Simulation summary

At the r2SCAN+U+rVV10 level, Ag6MnBr12 (space group R-3) shows a volume of 26.7 Å³ per atom.
At the r2SCAN level, ordered BaMg2Ga1.5Al0.5 (space group P-4m2) shows a states at the Fermi level per eV per atom of its element (Ba 5d) of 0.76, a states at the Fermi level per eV per atom of its element (Ga 4s) of 0.035, a states at the Fermi level per eV per atom of its element (Ga 4p) of 0.94 and a states at the Fermi level per eV per atom of its element (Al 3p) of 0.62.
At the r2SCAN shifted to the HSE06 gap + SOC level, bismuth niobate (space group C2) shows a refractive index at long wavelengths of 2.24, an electronic permittivity of 5.03, a refractive index at 589 nm of 2.33, a birefringence at long wavelengths of 0.283, a birefringence at 589 nm of 0.329 and a Abbe number of 19.
According to r2SCAN+U, Ba3Fe2IrO9 (space group P63mc) has a mean Bader basin volume (Ba) of 21.7 Å³, a mean Bader basin volume (Fe) of 7.6 Å³, a mean Bader basin volume (Ir) of 10.3 Å³ and a mean Bader basin volume (O) of 12.5 Å³.
According to r2SCAN+U+rVV10, CoMnO4 (space group C2/m) has an electron mass (at 13° from [10−1]) of 0.81 m_e, an electron mass (along b) of 0.90 m_e and an electron mass (at 28° from [101]) of 2.1 m_e.
At the r2SCAN+rVV10 level, Sr3ScZr2As6 (space group C2/m) shows an interband ε2 (3 eV) of 6.0 and an interband ε2 (5 eV) of 10.
According to r2SCAN, ordered YCu2Ga1.5Al0.5 (space group P-4m2) has a reflectance (450 nm) of 42 %, a reflectance (550 nm) of 43 %, a reflectance (633 nm) of 67 % and a reflectance (650 nm) of 70 %.
According to r2SCAN+rVV10, Tl4MgU3Te8 (space group R-3m) has a field gradient Vzz (Mg) of -0.14 ×10²¹ V/m², a field gradient's asymmetry (Mg) of 0.00, a quadrupole coupling size (Mg) of 0.673 MHz and a highest NQR line (Mg) of 0.202 MHz.
According to r2SCAN+U, BaCu(CO3)2 (space group P-1) has a quadrupole coupling size (Cu) of 69.3 MHz, a highest NQR line (Cu) of 34.7 MHz, a field gradient Vzz (C) of 2.94 ×10²¹ V/m² and a field gradient's asymmetry (C) of 0.31.
At the r2SCAN level, PdPtZn6 (space group P4/mmm) shows a volume of 13.9 Å³ per atom.
At the r2SCAN+rVV10 shifted to the HSE06 gap level, CuAlP2Se6 (space group R3) shows a refractive index at long wavelengths of 2.79, an electronic permittivity of 7.78, a refractive index at 589 nm of 3.09, a birefringence at long wavelengths of 0.603, a birefringence at 589 nm of 0.845 and an onset of direct absorption at 1 per μm of 2.37 eV.
At the r2SCAN level, 57Fe Mössbauer spectroscopy of ordered HfFeIrGa0.5Al0.5 (space group P-4m2) shows an isomer shift against α-iron (Fe) of 0.39 mm/s, a quadrupole splitting (Fe) of 0.01 mm/s, a field gradient Vzz (Fe) of 0.074 ×10²¹ V/m² and a field gradient's asymmetry (Fe) of 0.89.
At the r2SCAN level, 193Ir Mössbauer spectroscopy of YIr4Sn6 (space group I-42m) shows an isomer shift against Ir metal (Ir) of -0.69 mm/s.
According to r2SCAN shifted to the HSE06 gap, K3NaOsO6 (space group R-3c) has a refractive index at long wavelengths of 2.10, an electronic permittivity of 4.42, a refractive index at 589 nm of 2.31, a birefringence at long wavelengths of 0.015, a birefringence at 589 nm of 0.004 and an onset of direct absorption at 1 per μm of 2.72 eV.
At the r2SCAN level, MgHf4Zn (space group P4/mmm) shows a states at the Fermi level of 0.72 per eV per atom.
At the r2SCAN+rVV10 level, Rb3TbY2S6 (space group C2/m) shows a hole mass (along b) of 0.67 m_e, a hole mass (along a) of 0.67 m_e and a hole mass (normal to the ab plane) of 4.5 m_e.
According to r2SCAN, CaEu3Nb2O9 (space group P-3m1) has an electron density of states mass of 0.74 m_e, an effective density of conduction states at 300 K of 1.6e+19 per cm³, a distance to the next conduction band of its spin of 0.04 eV, a distance to the conduction bottom of the other spin of 0.11 eV, a hole density of states mass of 32 m_e and an effective density of valence states at 300 K of 4.6e+21 per cm³.
At the r2SCAN shifted to the HSE06 gap level, Ca2Cu(PO4)2 (space group P-1) shows a refractive index at long wavelengths of 1.63, an electronic permittivity of 2.65, a refractive index at 589 nm of 1.64, a birefringence at long wavelengths of 0.068, a birefringence at 589 nm of 0.076 and a Abbe number of 58.
According to r2SCAN, Ba2BiIrO6 (space group P-1) has a gap slope with pressure of 1.0 meV/GPa, a calculated gap slope with log volume of -0.14 eV, a calculated least direct gap slope with log volume of 0.11 eV, a log moment slope with log volume of 0.28 and a hydrostatic bulk modulus of 137 GPa.
According to r2SCAN+U, BaY2CuO5 (space group Pnma) has an energy of formation of -3.07 eV per atom. Experimentally, it has a formation enthalpy of -2656 kJ/mol (orthorhombic Pnma, 298 K, dissolution calorimetry).
At the HSE06 level, MnSbO4 (space group Pnc2) shows a calculated band gap of 1.78 eV.
At the r2SCAN level, Gd2W2O9 (space group Cmcm) shows an electron density of states mass of 5.2 m_e, an effective density of conduction states at 300 K of 3e+20 per cm³, a distance to the next conduction band of its spin of 0.10 eV, a hole mass of 33 m_e, a hole density of states mass of 18 m_e and an effective density of valence states at 300 K of 1.9e+21 per cm³.
At the r2SCAN level, Gd2(CN2)NBr (space group Cmmm) shows a distance to the next valence band of its spin of 0.41 eV.
At the r2SCAN+U shifted to the HSE06 gap level, Na3FeSiO4(BO3) (space group P21/m) shows a refractive index at long wavelengths of 1.99, an electronic permittivity of 3.98, a refractive index at 589 nm of 2.47, a birefringence at long wavelengths of 0.507, a birefringence at 589 nm of 1.693 and an onset of direct absorption at 1 per μm of 1.54 eV.